Computed values

[r²SCAN] tetragonal lithium strontium antimonide (LiSrSb) [P4/nmm, No. 129]: cell volume per atom = 28 Å3/atom [experiment: LiSrSb (Pnma): volume = 27.29 Å³/atom (diffraction)]
[r²SCAN] trigonal Al1 As2 In3 P2 [P3m1, No. 156], -4.5% strain applied along the [1-100] axis: cell volume per atom = 25 Å3/atom
[PBEsol] tetragonal ZrIrIn5 intermetallic [P4/mmm, No. 123]: cell volume per atom = 21 Å3/atom
[HSE06] NbPd2Pt [P4/mmm]: cell volume per atom = 15 Å3/atom
[HSE06] Na2Cu2ZrTe4 [C2/m]: cell volume per atom = 26 Å3/atom
[PBEsol] tetragonal gallium aluminum phosphide (GaAl4P5) [I-4, No. 82]: cell volume per atom = 20 Å3/atom
[LDA] monoclinic barium lanthanum tantalum oxide (Ba2LaTaO6) [C2/m, No. 12], -1% biaxial strain parallel to (001): cell volume per atom = 15 Å3/atom
[rVV10] trigonal Al1 Ge1 Sb1 Se1 [P3m1, No. 156]: cell volume per atom = 28 Å3/atom
[CAM-B3LYP] cubic TiOsIn2 intermetallic [F-43m, No. 216]: cell volume per atom = 17 Å3/atom
[PBEsol] trigonal molybdenum germanide (Mo2Ge) [P-3m1, No. 164]: cell volume per atom = 15 Å3/atom
[OFR2] HfMnPtRh [F-43m]: cell volume per atom = 16 Å3/atom
[PET-MAD-S 1.6 (machine-learned potential)] tetragonal NbVAl6 intermetallic [P4/mmm, No. 123]: cell volume per atom = 15 Å3/atom
[MACE-MPA-0 (machine-learned potential)] trigonal S1 Te1 Zn2 [P3m1, No. 156], +1% strain applied along the [11-20] axis: cell volume per atom = 25 Å3/atom
[GFN1-xTB (tight binding)] WMo2S2Se4 [Cm]: cell volume per atom = 19 Å3/atom
[HSE06] tetragonal InTiGa2 intermetallic [P4/mmm, No. 123]: cell volume per atom = 17 Å3/atom
[PBEsol] rhombohedral magnesium cadmium zinc selenide (MgCdZnSe3) [R3m, No. 160]: cell volume per atom = 26 Å3/atom
[HSE06] Pt8SnGe [C2/m]: cell volume per atom = 17 Å3/atom
[HSE06] tetragonal strontium magnesium zinc silicide (SrMgZnSi2) [I-4m2, No. 119]: cell volume per atom = 21 Å3/atom
[r²SCAN] tetragonal zirconium ruthenium nitride (ZrRuN) [P4/nmm, No. 129]: cell volume per atom = 13 Å3/atom
[HSE12] monoclinic La2NiIr intermetallic [Cm, No. 8]: cell volume per atom = 28 Å3/atom
[HSE06] trigonal Al4 Ga2 N5 P1 [P3m1, No. 156], +0.75% biaxial strain parallel to (11-20): cell volume per atom = 12 Å3/atom
[HSE06] orthorhombic yttrium iridium silicide (Y2IrSi) [Amm2, No. 38], +1% strain applied along the [001] axis: cell volume per atom = 22 Å3/atom
[r2SCAN+SOC] V7Pt [Im-3m]: cell volume per atom = 13 Å3/atom
[r2SCAN+rVV10] TiAg2In4 [P4/mmm]: cell volume per atom = 21 Å3/atom
[PET-OMAD-S (machine-learned potential)] FeB-type HfSi: cell volume per atom = 17 Å3/atom [experiment: volume = 16.97 Å³/atom (diffraction)]
[HSE06] orthorhombic As1 Ca1 Mg1 Sb1 Sr1 [Cmc21, No. 36]: cell volume per atom = 30 Å3/atom
[PBEsol] Zr3CoNi2Si3 [P-62m]: cell volume per atom = 14 Å3/atom
[LDA] hexagonal ZrAgZn intermetallic [P-6m2, No. 187]: cell volume per atom = 17 Å3/atom
[r²SCAN] tetragonal manganese aluminum germanide (Mn2AlGe) [I4mm, No. 107], +2% strain applied along the [110] axis: cell volume per atom = 13 Å3/atom
[r2SCAN+D3(BJ)-ATM] triclinic indium aluminum gallium selenide (In2AlGaSe6) [P1, No. 1], P = 8 GPa: cell volume per atom = 23 Å3/atom
[r²SCAN] BaBeSnO4 [Cm]: cell volume per atom = 16 Å3/atom
[PBEsol] orthorhombic lutetium scandium indium nitride (LuSc2InN4) [Pmmm, No. 47]: cell volume per atom = 12 Å3/atom